DFT results

At the r2SCAN+D3(BJ)-ATM level, the neutral V_F defect in Fr2AgGaF6 (space group Fm-3m) (calculated in a cell of 30 atoms) (remark: doubtful: the moment doesn't fit the electron count, so bands are partly filled on this k-mesh) shows a total spin moment per cell of 0.778 μB and a highest spin moment of any atom of 0.198 μB. At the DFT-r2SCAN level, auricupride (AuCu3) shows an atomic volume of 13.0 Å3/atom. When it is measured, the volume is 13.08 Å³/atom (diffraction).